crystal; symmetry; experimental value; functional; ΔE_f [eV per atom]
A15 V3Ir; Pm-3n; -; vdW-DF3-opt2; -0.50
Ba2V2Te2O11; P21/m; -; PBE0; -2.23
cubic barium difluoride; -; formation enthalpy -1200 kJ/mol, or -4.146 eV/atom (298 K); r²SCAN0; -4.28
MoSi2-type Hf2Cu; -; -; r2SCAN; -0.15
γ-silver tungsten oxide; Fd-3m; Ag2WO4 (phase not stated): formation enthalpy -965.71 kJ/mol; vdW-DF2; -1.59
Bi4O3(BO3)2; P21/c; -; PBE; -1.64
Ti2Ga; P63/mmc; formation enthalpy -117 kJ/mol (powder, 298 K, direct synthesis calorimetry); vdW-DF2; -0.26
tetragonal CsAuBr3 perovskite; I4/mmm; -; revPBE; -0.91
chalcopyrite CuGaS2; I-42d; -; r2SCAN; -0.71
L12 ZrRh3; -; -; r²SCAN+D4; -0.72
orthorhombic antimony(III) selenide; -; formation enthalpy -127.7 kJ/mol (298 K); PET-MAD (a learned potential that was trained on r²SCAN), at its own relaxed structure and not DFT's; -0.28
gamma-lithium metaaluminate; -; formation enthalpy -1190 kJ/mol (298 K, Kubaschewski's thermochemical tables); r²SCAN+D3; -2.99